Measurements on unstrained Si (Fd-3m) find a volume of 20.02 Å³/atom (298 K, diffraction). When β-tin Si (space group I4_1/amd) (uniaxial strain ∥ [110]: +4.5%) is calculated with PBE+D3, the volume is 15.4 Å³ per atom.
When Ga2SbAs (space group P3m1) ((0001) plane strained biaxially by +2%) is calculated with PBE, the lattice constant a is 4.323 Å, the lattice constant c is 20.55 Å, the density is 5.033 g/cm³, the mean distance to the nearest neighbour is 2.575 Å, the shortest distance from Sb to its first shell of neighbours is 2.664 Å and the longest distance from Sb to its first shell of neighbours is 2.701 Å.
We ran HSE06 on Ti2SiGeO8 (space group Imm2) and found that its calculated band gap is 3.21 eV.
We ran PBEsol on VAg3 (space group Pm-3m) (uniaxial ε_[111] = +1%, ε⊥ = 0) and found that its calculated band gap is 0.00 eV.